Simulation summary

* RbAlAsH (space group P6$_3$mc): PET-OMAD-S (machine-learned potential) ΔE$_f$ -0.45 eV/atom
* IrCuS$_4$ (space group Cmmm): vdW-DF density of states N(E) averaged over approximately E$_F$ ± 0.2 eV 1.146 states/eV per atom
* AgZnTe2 (space group I-42d), -1.5% uniaxial strain along [110]: r2SCAN average volume per atom 29.6 Å³ per atom
* Mg2MoO5 (space group Cmcm): RS-DDH E$_{onset}$ (α = 10 μm⁻¹) 4.527 eV, spectral reflectance at 589 nm 13.16 %, refractive index at 589 nm 2.139, k at 589 nm 0.000, refractive index at 193 nm 1.438, k at 193 nm 1.505
* PbSb$_2$O$_6$ (space group P$\bar{3}$1m), +1.5% [1$\bar{1}$00] uniaxial strain: PBEsol effective mass of electrons 0.41 m_0
* Ge$_4$Si$_5$C$_3$ (space group Cm), under 4 GPa pressure: GFN1-xTB (tight binding) average volume per atom 18.8 Å³ per atom
* Sr$_2$NF (space group Fd$\bar{3}$m): HSE06 ΔE$_f$ -1.91 eV/atom
* Pb$_2$Hg$_3$SnS$_6$ (space group P3m1): LDA theoretical bandgap 0.00 eV
* YLuCr$_2$O$_8$ (space group I$\bar{4}$m2), magnetic moments reversed on every other (001) plane: optB86b-vdW density of states N(E) averaged over approximately E$_F$ ± 0.4 eV 0.443 states/eV per atom, maximum site-projected spin moment 0.812 μ_B
* CuNi3Au3In3 (space group P3m1): SevenNet-l3i5 (machine-learned potential) average volume per atom 17.5 Å³ per atom
* RuRhCo2Al4 (space group I4/mmm), +1.5% biaxial strain in the (001) plane: r2SCAN strain energy per atom 6.904 meV per atom, mean in-plane stress σ$_∥$ (positive = tensile) 5.907 GPa
* KLi$_2$LaBr$_6$ (space group R3): HSE06 average volume per atom 31.2 Å³ per atom
* TiTa$_2$NiSi$_4$ (space group Pm): SevenNet-l3i5 (machine-learned potential) ΔE$_f$ -0.44 eV/atom
* Si$_3$As$_4$ (space group P$\bar{4}$3m), -1.5% [111] uniaxial strain: r2SCAN strain energy per atom 2.111 meV per atom, stress along the uniaxial loading direction (positive for tension) -2.068 GPa
* MnS$_2$ (space group P6$_3$mc), (0001) biaxial strain, ε = -3.6%: optPBE-vdW total magnetic moment per atom 0.91 Bohr magnetons per atom
* 1T-HfSe$_2$, +3% [0001] uniaxial strain: HSE06+D3 theoretical bandgap 1.14 eV [experiment: unstrained HfSe2 (P-3m1): band gap = 1.1 eV]